Calculated properties

YGe2SbTe5 (P3m1, no. 156), at 2 GPa by HSE06@PBE → calculated smallest direct gap 0.634 eV
rutile GeO2 (P42/mnm) by GW (G0W0 from PBE) → calculated smallest direct gap 3.315 eV [lab value: band gap = 4.68 eV (rutile, 10 K, optical absorption)]
Ge8SSe3Te4 (C2/m) by GGA-PBEsol (remark: doubtful: the gap is so narrow that the bands may be crossed or inverted) → calculated smallest direct gap 0.065 eV
In2AlP2As (P3m1, no. 156) by GW (G0W0 from PBE) → calculated smallest direct gap 1.369 eV